First-principles data

DFT (PBEsol) gives BeHgGeSe4 (#82) a hole conductivity effective mass (directional harmonic mean) of 0.202 mₑ, a modulus of rigidity (Hill average) of 22.77 GPa, a polycrystalline Young's modulus (Hill) of 58.08 GPa, a c11 of 61.72 GPa and a c12 of 28.56 GPa. HSEsol+SOC gives Tl3ClBr2 (#164) (remark: doubtful) a hole conductivity effective mass (directional harmonic mean) of 0.350 mₑ. r2SCAN meta-GGA predicts that MgGa2Te4 (Aem2) has a hole conductivity effective mass (directional harmonic mean) of 0.336 mₑ, a median energy of optical transitions of 4.465 eV and a relative energy E_rel (reference: I-42m ordering) of -9.850 meV/atom. DFT (PBEsol) gives K3Nb2S11 (#15) (remark: doubtful) a hole conductivity effective mass (directional harmonic mean) of 6.099 mₑ. DFT (PBEsol) gives Cs2InCl5 (#123) (remark: doubtful) a hole conductivity effective mass (directional harmonic mean) of 1.571 mₑ. r²SCAN+D3(BJ)-ATM predicts that C10H8Br2Cl2N2Pd (P-1) (at 2 GPa) (remark: doubtful) has a hole conductivity effective mass (directional harmonic mean) of 3.252 mₑ. DFT (PBEsol) gives Mg3Al2S5Se (#146) a hole conductivity effective mass (directional harmonic mean) of 1.652 mₑ. DFT-LDA gives ScInAlN3 (P3m1) a hole conductivity effective mass (directional harmonic mean) of 0.522 mₑ. rev-vdW-DF2 gives AsCl5 (#12) (at 0.5 GPa) (remark: doubtful) a hole conductivity effective mass (directional harmonic mean) of 1.873 mₑ. r2SCAN meta-GGA gives NaLi2InF6 (#146) (remark: doubtful) a hole conductivity effective mass (directional harmonic mean) of 6.106 mₑ. DFT (PBEsol) predicts that Ta3NbO10 (#8) (+1.6% biaxial strain in the (001) plane, other dimensions held) (remark: doubtful) has a hole conductivity effective mass (directional harmonic mean) of 2.265 mₑ. SOGGA gives Pb2Lu2O5 (#123) a hole conductivity effective mass (directional harmonic mean) of 0.421 mₑ. MGGAC predicts that Sr4N2HCl (R-3m) (remark: doubtful) has a hole conductivity effective mass (directional harmonic mean) of 3.335 mₑ. DFT (PBEsol) gives Na2Ta2Se3S (P3m1) (-1% biaxial strain in the (0001) plane) (remark: doubtful) a hole conductivity effective mass (directional harmonic mean) of 0.481 mₑ. r2SCAN meta-GGA gives K2SCl4Br2 (#139) a hole conductivity effective mass (directional harmonic mean) of 1.349 mₑ. SCAN gives Ba5Bi2O2 (P4/mmm) a hole conductivity effective mass (directional harmonic mean) of 0.189 mₑ. GFN1-xTB (tight binding) predicts that ZrS3 (#63) (at 3 GPa) (remark: doubtful: it relaxed to a cell whose proportions differ from the given one's by over 8%) has a hole conductivity effective mass (directional harmonic mean) of 1.756 mₑ. In the lab, ZrS3 (P21/m) at ambient pressure shows a hole mass of 0.49 m_e (along a, nano-ARPES). r²SCAN+rVV10 predicts that PtZr2S3Se3 (#146) has a hole conductivity effective mass (directional harmonic mean) of 0.464 mₑ. TASK predicts that RbKNaSb (#187) has a hole conductivity effective mass (directional harmonic mean) of 1.117 mₑ. rVV10 predicts that C4H4O2 (#2) (at 1 GPa) (remark: doubtful) has a hole conductivity effective mass (directional harmonic mean) of 2.456 mₑ. rVV10 predicts that C6H9GaF3NO (#14) (remark: doubtful) has a hole conductivity effective mass (directional harmonic mean) of 3.756 mₑ. r2SCAN meta-GGA predicts that Mg2KAlTe4 (#121) (remark: doubtful) has a hole conductivity effective mass (directional harmonic mean) of 0.665 mₑ. r2SCAN meta-GGA gives ZrMo2O8 (#12) (-1.6% uniaxial strain along [001]) a hole conductivity effective mass (directional harmonic mean) of 2.220 mₑ. LAK predicts that CsKInBi (#160) (at 1.5 GPa) has a hole conductivity effective mass (directional harmonic mean) of 0.574 mₑ. r2SCAN meta-GGA predicts that CuAgSb2S4 (Pmn21) has a hole conductivity effective mass (directional harmonic mean) of 0.763 mₑ. r2SCAN meta-GGA predicts that HfTiO4 (#6) (on the lattice of HfZrO4) (remark: doubtful) has a hole conductivity effective mass (directional harmonic mean) of 1.285 mₑ. DFT (PBEsol) predicts that InSeO3Cl (#11) (remark: doubtful) has a hole conductivity effective mass (directional harmonic mean) of 3.644 mₑ. r2SCAN meta-GGA predicts that RbAg2AuS2 (C2/c) has a hole conductivity effective mass (directional harmonic mean) of 0.547 mₑ and a configurational energy relative to the ordered C2/m structure containing 67% unlike pairs of 0.604 meV/atom. MS-PBEl gives tetragonal CHN (I4mm) (at 4 GPa) (remark: doubtful) a hole conductivity effective mass (directional harmonic mean) of 2.048 mₑ. r²SCAN+rVV10 predicts that C30H18 (P21/c) (at 2 GPa) has a hole conductivity effective mass (directional harmonic mean) of 1.059 mₑ. r²SCAN+rVV10 predicts that NaInO2 (#122) has a hole conductivity effective mass (directional harmonic mean) of 0.972 mₑ. r2SCAN meta-GGA gives InGa5Al2As8 (#5) a hole conductivity effective mass (directional harmonic mean) of 0.156 mₑ.